compound	symmetry	system	functional	remark	result	observed
B<sub>2</sub>SbAs	P-4m2, #115	-	SevenNet-0 (machine-learned potential)	-	bulk modulus 122 GPa	-
WMoS<sub>2</sub>Te<sub>2</sub>	P-6m2, #187	-	PET-OMat-S+D3(BJ) (machine-learned potential)	-	bulk modulus 60 GPa	-
YPb<sub>2</sub>TaO<sub>6</sub>	Amm2, #38	+4.5% uniaxial strain along [010], other dimensions held	PW91	-	mean electron mass 0.46 electron masses	-
Al2B2N3P	Cm	-	PBEsol	-	energy of formation -0.59 eV per atom	-
PdMoSe<sub>4</sub>	P2/m, #10	on the lattice of PtMoSe4	rev-vdW-DF2	-	density of states within about 0.2 eV of the Fermi level 0.668 states/eV per atom	-
α-Zr	P6<sub>3</sub>/mmc, #194	-	optB88-vdW	without LO-TO splitting	top optical phonon 159 cm⁻¹	-
TaTiV<sub>2</sub>O<sub>8</sub>	Cm, #8	-1% biaxial strain in the (001) plane	PBEsol	-	net moment 0.25 μB per atom	-
MgNiZn	Imma, #74	-2.25% uniaxial strain along [100], other dimensions held	PBEsol	-	calculated band gap 0.00 eV	-
Mg<sub>2</sub>CdZnSe<sub>4</sub>	Pm, #6	-	r²SCAN	-	volume 26.0 Å³ per atom	-
BaSrTi<sub>2</sub>O<sub>6</sub>	Pm, #6	-	HSEsol	-	calculated band gap 3.42 eV	Ba0.5Sr0.5TiO3 (alloy, Pm-3m): optical gap 3.2 eV (film, spin-coated at 8000 rpm on Si(100), annealed 850 C, reflectance Tauc plot)
Sr<sub>3</sub>CrN<sub>3</sub>	P6<sub>3</sub>/m, #176	at 2.5 GPa	vdW-DF-cx	-	volume 18.4 Å³ per atom	-
Ti2Ni2GeSi	P21/m	-	r²SCAN	-	volume 13.4 Å³ per atom	-
Mo6InAs	Pm-3	-	LDA	-	density of states within about 0.2 eV of the Fermi level 0.527 states/eV per atom	-
SnGe<sub>2</sub>Si<sub>3</sub>N<sub>8</sub>	Pm, #6	-3% uniaxial strain along [100]	PBEsol	-	energy relative to the unstrained cell 6.267 meV/atom; uniaxial stress, positive in tension -5.303 GPa	-
perovskite SrTaNO2	I4/mcm	+4.5% biaxial strain in the (100) plane, other dimensions held	r²SCAN	-	hole mass (harmonic mean over directions) 0.388 m_e; energy relative to the unstrained cell 74.04 meV/atom; mean in-plane stress, positive in tension 18.20 GPa	-
Tl2As2SnS6	P-3	+1.5% uniaxial strain along [0001]	PBE	-	calculated band gap 1.02 eV	unstrained Tl2As2SnS6 (P-3): band gap 1.68 eV (powder, diffuse reflectance)